DFT results

Formula  Space group  System  Theory  Result  measured
daubréelite (Cr2FeS4)  -  -  AM05  V/N 16.3 A^3/atom  volume = 17.83 Å³/atom (diffraction)
weissbergite (TlSbS2)  P-1  on the r2SCAN+rVV10 structure  r2SCAN with spin-orbit coupling, by independent particles and with the shift to HSE06's gap, where absorption reaches 1 per μm  calculated Eg,opt 2.02 eV  band gap = 1.54 eV (300 K, indirect, electroabsorption)